Calculated properties

- LiTaO2 (R3m): GGA-PBEsol cell volume per atom 9.5 Å³ per atom
- Ca3GaO (No. 221): GGA-PBEsol cell volume per atom 21.2 Å³ per atom
- BaThSc2PtGeN (No. 129): r²SCAN cell volume per atom 22.6 Å³ per atom
- Ba3Pt2Te (No. 194): r2SCAN+rVV10 cell volume per atom 35.4 Å³ per atom
- NbZnAlGe (No. 119): GGA-PBEsol cell volume per atom 15.4 Å³ per atom
- Tl4WO5 (No. 79): r²SCAN cell volume per atom 18.2 Å³ per atom
- K2SrO2 (No. 60): HSE cell volume per atom 22.0 Å³ per atom
- Cu2CdSnSe3S (Cm): r2SCAN+rVV10 cell volume per atom 23.3 Å³ per atom
- Sc2CoNi2Si (No. 63): r²SCAN cell volume per atom 13.5 Å³ per atom
- CsAc2CuTeSe3 (No. 63): r2SCAN+rVV10 cell volume per atom 33.9 Å³ per atom
- RhPtAs (No. 189): r²SCAN cell volume per atom 15.3 Å³ per atom
- NiAs-type rhodium monotelluride: r²SCAN cell volume per atom 20.0 Å³ per atom [measured: volume 19.51 Å³/atom (diffraction)]
- Mg3SiO (No. 15): r2SCAN+rVV10 cell volume per atom 19.1 Å³ per atom
- Ba2CaThH2O4 (P21/c): r²SCAN cell volume per atom 17.9 Å³ per atom
- Ge53Te (No. 216): r2SCANh cell volume per atom 23.3 Å³ per atom
- Al3Si33BC36 (No. 8): r²SCAN cell volume per atom 10.3 Å³ per atom
- YPdCu4 (No. 216): r²SCAN cell volume per atom 14.3 Å³ per atom
- NaTi2Ta2N5 (No. 12): GGA-PBEsol cell volume per atom 10.1 Å³ per atom
- titanium dioxide (No. 63): r2SCAN+U cell volume per atom 16.8 Å³ per atom [measured: TiO2 (P42/mnm): volume 10.40 Å³/atom (diffraction)]
- BaGa4O7 (No. 149): r²SCAN cell volume per atom 12.8 Å³ per atom
- Ni5AlP (No. 123): r²SCAN cell volume per atom 11.2 Å³ per atom
- Ca3HfZn10 (No. 71): r²SCAN cell volume per atom 18.9 Å³ per atom
- LiBiIn4Al4F30 (No. 2): r2SCAN+rVV10 cell volume per atom 12.1 Å³ per atom
- NiTiTeO6 (No. 163): r2SCAN+U cell volume per atom 10.9 Å³ per atom
- ScTi3Sn7SbO16 (No. 12): r²SCAN cell volume per atom 15.6 Å³ per atom
- CaFe2Al3 (P6/mmm): r²SCAN cell volume per atom 17.1 Å³ per atom
- AlCrV2O6 (No. 146): HSE cell volume per atom 9.6 Å³ per atom
- magnesium tantalate (No. 146): r²SCAN cell volume per atom 12.1 Å³ per atom [measured: MgTa2O6 (P42/mnm): volume 11.38 Å³/atom (diffraction)]
- Mg7FeSi4O16 (No. 2): r2SCAN+U cell volume per atom 10.4 Å³ per atom
- InAl3N4 (No. 121): r²SCAN cell volume per atom 11.5 Å³ per atom
- CsTa7Te4 (No. 65): r2SCAN+rVV10 cell volume per atom 25.4 Å³ per atom
- Cs2ZrSnTe4 (No. 13): r2SCAN+rVV10 cell volume per atom 37.8 Å³ per atom